Calculated properties

At the DFT-PBEsol level, HfSiO4 (F-43m) shows an average volume per atom of 23.1 Å^3/atom. Measurements on HfSiO4 (I41/amd) find a volume of 10.73 Å³/atom (diffraction).
According to DFT-PBEsol, KTiOSe (Pmm2) (-0.75% biaxial strain parallel to (100)) has an average volume per atom of 22.8 Å^3/atom.
At the DFT-PBEsol level, GaAl5P3As3 (P3m1) (+1% biaxial strain parallel to (0001)) shows an average volume per atom of 21.9 Å^3/atom.
At the DFT-PBE level, rutile RuO2 shows an average volume per atom of 10.6 Å^3/atom. Experiment gives it a volume of 10.45 Å³/atom (diffraction).
According to DFT-PBEsol, ordered Cd0.5Zn0.5Te (P3m1) has an average volume per atom of 30.7 Å^3/atom.
At the PET-OMat-S (machine-learned potential) level, InGaAlAs3 (P3m1) shows an average volume per atom of 25.6 Å^3/atom.
According to DFT (r2SCAN), ordered ZnSe0.5Te0.5 (P3m1) has an average volume per atom of 25.6 Å^3/atom.
According to DFT-PBEsol, fcc Tl has an average volume per atom of 28.4 Å^3/atom. Experimentally, Tl (P63/mmc) has a volume of 28.04 Å³/atom (5 K, diffraction).
At the DFT (r2SCAN) level, Pb2Si (Imm2) shows an average volume per atom of 33.5 Å^3/atom.
At the LAK level, rock-salt CsBr shows an average volume per atom of 48.2 Å^3/atom.
According to DFT-PBEsol, orthorhombic MgSiN2 (Pna2_1) (+2% biaxial strain parallel to (010)) has an average volume per atom of 10.9 Å^3/atom.
At the SevenNet-0 (machine-learned potential) level, ordered Na0.5Li0.5SbF6 (R-3m) shows an average volume per atom of 17.2 Å^3/atom.
According to DFT (r2SCAN), RbAlO2 (Fd-3m) has an average volume per atom of 16.3 Å^3/atom. Measurements on RbAlO2 (Fd-3m) find a volume of 15.47 Å³/atom (diffraction).
At the DFT (LDA) level, chalcopyrite AgGaSe2 (I-42d) shows an average volume per atom of 23.6 Å^3/atom. Measurements on AgGaSe2 (I-42d) find a volume of 24.42 Å³/atom (diffraction).
According to DFT-PBE, Cr (Im-3m) has an average volume per atom of 11.5 Å^3/atom. Measurements on Cr (Im-3m) find a volume of 11.99 Å³/atom (diffraction).
According to MACE-MPA-0 (machine-learned potential), PtGe (F-43m) (external pressure of 4 GPa) has an average volume per atom of 21.0 Å^3/atom. Experiment gives PtGe (Pnma) at ambient pressure a volume of 16.08 Å³/atom (diffraction).
At the PET-OMat-S (machine-learned potential) level, CrCoB2 (Amm2) shows an average volume per atom of 8.2 Å^3/atom.
According to PBE+D3(BJ), ordered Cd0.5Hg0.5Se (P-4m2) has an average volume per atom of 29.3 Å^3/atom.
At the DFT-PBE level, Sb (Pm-3m) shows an average volume per atom of 30.1 Å^3/atom. Experiment gives it a volume of 31.55 Å³/atom (diffraction).
At the MEAM (force field) level, Mn2FeCo3Ni6 (Pmm2) (+0.8% biaxial strain in the (001) plane) shows an average volume per atom of 11.3 Å^3/atom.
At the DFT (LDA) level, ordered Ga0.75Al0.25As (P3m1) shows an average volume per atom of 22.2 Å^3/atom.
At the DFT-PBE level, ZnSnO2 (Pm) (-0.75% biaxial strain parallel to (001)) shows an average volume per atom of 15.6 Å^3/atom.
According to PBE+U, CaNi2As2O8 (R-3) has an average volume per atom of 12.0 Å^3/atom.
At the rigid-ion Morse (force field) level, ordered Mg0.2Zn0.8O (R3m) (-1.5% biaxial strain parallel to (0001)) shows an average volume per atom of 11.5 Å^3/atom.
According to PET-OMat-S (machine-learned potential), PdPtTe2 (Pmmm) (+3% uniaxial strain along [001]) has an average volume per atom of 27.2 Å^3/atom.
At the PBE+D3(BJ) level, Ti2CO2 (I-4m2) shows an average volume per atom of 12.6 Å^3/atom.
According to DFT-PBE, Sn3PO4F3 (R3) (uniaxial [1-100] strain of +0.8%) has an average volume per atom of 18.9 Å^3/atom. Measurements on unstrained Sn3PO4F3 (R3) find a volume of 17.34 Å³/atom (diffraction).
At the DFT-PBEsol level, Au7Ag (Pmmm) shows an average volume per atom of 16.9 Å^3/atom.
According to Stillinger-Weber (force field), ordered Cd0.5Hg0.5S (P3m1) (-0.75% biaxial strain parallel to (0001)) has an average volume per atom of 24.7 Å^3/atom.
According to PET-MAD-S 1.6 (machine-learned potential), YScAlN3 (P3m1) (-2.4% biaxial strain parallel to (10-10)) has an average volume per atom of 11.0 Å^3/atom.
According to DFT-PBEsol, D022 VNi3 (external pressure of 6 GPa) has an average volume per atom of 10.6 Å^3/atom. Experimentally, VNi3 (I4/mmm) at ambient pressure has a volume of 11.31 Å³/atom (diffraction).
At the PBE+D3 level, Al2S3 (C2/m) shows an average volume per atom of 18.7 Å^3/atom.